Q: What does PBEsol give for CdO (space group P42/mnm)?
A: The volume per atom is 17.1 Å³/atom.
Experiment gives CdO (Fm-3m) a volume of 12.94 Å³/atom (diffraction).

Q: What does MACE-MPA-0 (machine-learned potential) give for Ge2ZrTiO6 (space group I4mm) (at 10 GPa)?
A: The volume per atom is 12.7 Å³/atom.

Task: estimate the PBE+D3 result for trigonal Te (space group P3221).
Answer: volume per atom 33.1 Å³/atom
Measurements on it find a volume of 33.94 Å³/atom (diffraction).

Task: estimate the WC result for Ta2O5 (space group Cmmm) (started as Cmmm).
Answer: volume per atom 13.8 Å³/atom
In the lab, Ta2O5 (Pmmm) shows a volume of 12.73 Å³/atom (diffraction).

Q: What does PET-OMat-S (machine-learned potential) give for WTa3O8 (space group Cmmm) (+1% biaxial strain in the (001) plane)?
A: The volume per atom is 12.4 Å³/atom.

Q: What does PET-OMAD-S (machine-learned potential) give for Zr2Al3C4 (space group P63/mmc)?
A: The volume per atom is 11.9 Å³/atom.

Q: What does PBE give for SmRuSi (space group P4/nmm)?
A: The volume per atom is 20.5 Å³/atom.
Experimentally, it has a volume of 19.50 Å³/atom (diffraction).

Q: What does PBE give for PbSi2 (space group C2/m)?
A: The volume per atom is 26.5 Å³/atom.

Task: estimate the WC result for Ru2PtAgAl (space group I4mm).
Answer: volume per atom 14.5 Å³/atom

Q: What does PBE give for W6MoN7 (space group Cm) (+1% uniaxial strain along [010])?
A: The volume per atom is 10.4 Å³/atom.

Task: estimate the PBEsol result for Au4AgIn2Sn (space group Pmm2).
Answer: volume per atom 19.9 Å³/atom

Q: What does LDA give for TiSn2GeO8 (space group Cmm2)?
A: The volume per atom is 10.7 Å³/atom.

Task: estimate the GFN1-xTB (tight binding) result for C3Si5 (space group R3m).
Answer: volume per atom 13.6 Å³/atom

Q: What does PBEsol give for VO2(R)?
A: The volume per atom is 9.6 Å³/atom.
Measurements on it find a volume of 9.77 Å³/atom (diffraction).

Task: estimate the PBE+U result for KGd2CuS4 (space group Cmcm).
Answer: volume per atom 23.7 Å³/atom

Task: estimate the r2SCAN result for MgMo4Al (space group C2/m) (+2.4% biaxial strain in the (001) plane).
Answer: volume per atom 16.6 Å³/atom

Q: What does r2SCAN+SOC give for CaPb2 (space group P63/mmc) (-1% biaxial strain in the (0001) plane)?
A: The volume per atom is 31.8 Å³/atom.

Task: estimate the vdW-DF-C09 result for AlGaHfMoO8 (space group Cm) (+2.4% biaxial strain in the (010) plane).
Answer: volume per atom 12.8 Å³/atom

Task: estimate the PET-OMat-S (machine-learned potential) result for ZnSnSSe (space group Amm2) (at 6 GPa).
Answer: volume per atom 20.5 Å³/atom

Task: estimate the r2SCAN result for Nb2SiC (space group P4/mmm).
Answer: volume per atom 14.1 Å³/atom

Task: estimate the PBE result for SrPbTi2O6 (space group P4/mmm).
Answer: volume per atom 12.3 Å³/atom

Task: estimate the LDA result for Ba6GeSnO2 (space group P4/mmm).
Answer: volume per atom 30.3 Å³/atom

Q: What does rev-vdW-DF2 give for AgIn2 (space group I4/mmm) (started as I4/mmm)?
A: The volume per atom is 23.3 Å³/atom.
As measured, AgIn2 (I4/mcm) has a volume of 22.17 Å³/atom (diffraction).

Q: What does bond-order (force field) give for Cd3SeTe2 (space group C2) (+1.5% biaxial strain in the (001) plane) (remark: doubtful: it relaxed to a cell whose proportions differ from the given one's by over 8%)?
A: The volume per atom is 28.8 Å³/atom.